Computed values

Compound	Symmetry	Case	experiment	Theory	Remark	Result
rhombohedral CoRuCu4	R-3m	-	-	GGA-PBEsol	-	magnetization M 0.49 μB per atom
tetragonal Ca2NbSnO6	P4/mmm	lattice fixed to that of Sr2NbSnO6	-	GGA-PBEsol	-	mean nearest-neighbour distance 2.186 Å; ⟨d⟩ from the Ca site to its 12 NNs 2.871 Å
tetragonal Ca2AsVO6	I4/m	lattice fixed to that of Ca2SbVO6	-	GGA-PBE	-	density of states N(E) averaged over approximately EF ± 0.2 eV 0.482 states/eV per atom; spin polarization P close to the Fermi level 82.36 %; maximum local spin moment 1.637 Bohr magnetons
hexagonal ZnTiSn	P6_3/mmc	-	-	RPBE	-	density of states N(E) averaged over approximately EF ± 0.2 eV 0.721 states/eV per atom; spin polarization P close to the Fermi level 37.95 %; maximum local spin moment 0.849 Bohr magnetons
cubic barium titanium trisulfide (BaTiS3)	Pm-3m	-	BaTiS3 (P63/mmc): volume = 22.92 Å³/atom (diffraction)	SCAN	-	volume per atom 22.4 Å3/atom
orthorhombic CaGe	Cmcm	-	-	LDA	without LO-TO splitting	highest optical phonon frequency at Γ 230 cm^-1
tungsten(IV) selenide (WSe2)	-	ultrathin sheet	-	GGA-PBE	-	electron affinity 3.55 eV
monoclinic In2NSb	Cm	under uniaxial strain of -1.2% in the [100] direction	-	GGA-PBEsol	-	elastic strain energy 1.010 meV per atom; uniaxial stress (tension positive) -1.005 GPa
trigonal ordered Sn0.75Si0.25	P3m1	under uniaxial strain of -0.75% in the [0001] direction	-	GFN1-xTB (tight binding)	-	volume per atom 30.6 Å3/atom
orthorhombic Ca3In2As4	Pnnm	+1.5% (010) biaxial strain	-	GGA-PBEsol	doubtful	elastic strain energy 3.407 meV per atom
tetragonal ordered Cs0.5Rb0.5I	P4/mmm	-	-	HSE	-	theoretical energy band gap 4.60 eV
Co3PdB2	Fmm2	+3% uniaxial strain along [001]	-	GGA-PBEsol	-	a-axis length 4.262 Å; lattice parameter b 7.122 Å; c-axis length 7.321 Å; calculated density 9.110 g/cc; mean nearest-neighbour distance 2.146 Å; minimum first-shell coordination distance d_min of Co 2.137 Å